Simulation summary

monoclinic HfO2 in No. 14 by AM05 -> volume 11.4 Å³/atom [measured: volume 11.53 Å³/atom (diffraction)]
orthorhombic Fe3Pt2Ni3 in No. 47, -1% isotropic strain within the (010) plane by PBEsol -> magnetic moment 1.37 μB/atom